PtSbSe₄ [C2/m] by r2SCAN+rVV10 -> heat of formation -0.29 eV/atom
CaV2O6 [C2/m] by r2SCAN -> heat of formation -2.82 eV/atom; vs experimental value: formation enthalpy = -2329 kJ/mol (298 K, Kubaschewski's thermochemical tables)
weberite-type Gd₃NbO₇ [C222₁] by r2SCAN -> heat of formation -3.56 eV/atom
Th₃N₄ [R3̄m] by r2SCAN -> heat of formation -1.84 eV/atom; vs experimental value: formation enthalpy = -310 kcal/mol, or -1.92 eV/atom (298 K)
Ba₂ZnO₃ [C2/c] by r2SCAN -> heat of formation -2.46 eV/atom
Bi₂Sb₆Te₉ [R3̄m], random solid solution by r2SCAN+rVV10 -> heat of formation -0.14 eV/atom
In₀.₂₃₃Ca₀.₇₆₇Te [Fm3̄m], random solid solution by r2SCAN+rVV10 -> heat of formation -1.52 eV/atom
Ca₄Bi₁.₄₆₇Sb₀.₅₃₃O [I4/mmm], random solid solution by r2SCAN+rVV10 -> heat of formation -1.79 eV/atom
c-Zr₃N₄ [I4̄3d] by r2SCAN -> heat of formation -1.75 eV/atom
Rh₀.₇₅Hf₀.₂₅Sn [P2₁3], random solid solution by r2SCAN -> heat of formation -0.36 eV/atom
LiZnCl₃ [Cmc2₁] by r2SCAN+rVV10 -> heat of formation -1.70 eV/atom
Mg0.9Zn0.1WO4 [P2/c], random alloy by r2SCAN -> heat of formation -2.60 eV/atom
Bi5Fe2O12 [C2/m] by r2SCAN -> heat of formation -1.27 eV/atom
B0.938Fe0.062As [F-43m], random alloy by r2SCAN -> heat of formation -0.03 eV/atom
Ta₃SiC₂ [P6₃/mmc] by r2SCAN -> heat of formation -0.58 eV/atom
Nb₀.₇₅Gd₀.₂₅B₂ [P6/mmm], random solid solution by r2SCAN -> heat of formation -0.70 eV/atom
Cu₀.₁Ag₀.₉InTe₂ [I4̄2d], random solid solution by r2SCAN+rVV10 -> heat of formation -0.32 eV/atom
Nb₀.₇₅V₀.₂₅ [Im3̄m], random solid solution by r2SCAN -> heat of formation 0.05 eV/atom
Ag₃O₄ [P2₁/c] by r2SCAN -> heat of formation -0.09 eV/atom
Y₃RuI₃ [P2₁/m] by r2SCAN+rVV10 -> heat of formation -1.14 eV/atom
La₃Ir₀.₃₇₅Ta₀.₆₂₅O₇ [Cmcm], random solid solution by r2SCAN -> heat of formation -3.35 eV/atom
GaTe₀.₈₈₆Se₀.₁₁₄ [P6₃/mmc], random solid solution by r2SCAN+rVV10 -> heat of formation -0.44 eV/atom
LuNi₀.₅Cr₀.₅O₃ [Pnma], random solid solution by r2SCAN+U -> heat of formation -2.84 eV/atom
D023 MnPd₃ by r2SCAN -> heat of formation -0.36 eV/atom
Ca₃CoRhO₆ [R3̄c] by r2SCAN -> heat of formation -2.27 eV/atom
TiRuP [P-62m] by r2SCAN -> heat of formation -1.10 eV/atom
Cu₂PtF₆ [C2/c] by r2SCAN+rVV10 -> heat of formation -1.57 eV/atom
Ge₀.₉₃₃Cd₀.₀₆₇Te [R3m], random solid solution by r2SCAN+rVV10 (remark: The semilocal gap was 0.08 eV narrower at other k-points than at the end members' valleys, so the gap is too wide by about that) -> heat of formation -0.07 eV/atom
Ba4NbTaO9 [P63/m], random alloy by r2SCAN -> heat of formation -3.19 eV/atom
Cs₃OF [P2₁/m] by r2SCAN+rVV10 -> heat of formation -1.85 eV/atom
LaPd₂Ga₀.₅Sb₁.₅ [P4/nmm], random solid solution by r2SCAN -> heat of formation -0.94 eV/atom
chalcopyrite ZnGeAs₂ by r2SCAN -> heat of formation -0.23 eV/atom; vs experimental value: formation enthalpy = -73.2 kJ/mol